Simulation summary

Compound & Symmetry & System & Functional & Result & expt. \\
\hline
Fe2CoSi & #139 & - & GGA-PBEsol & net magnetization 1.1 μB per atom & Fe2CoSi (F-43m): saturation moment per atom 1.3 μB (polycrystal, 1.8 K, SQUID magnetometry) \\
Sr2MnO3Cl & P4/nmm & - & HSE06 hybrid DFT & net magnetization 0.6 μB per atom & - \\
C15 Laves phase TaV2 & - & Sb-for-Ta substitution, 1 of 8 replaced & GGA-PBEsol & ΔE_sub 0.1 eV & - \\
CdHg4Se4Te & #119 & - & GGA-PBEsol & atomic volume 30 Å3/atom & - \\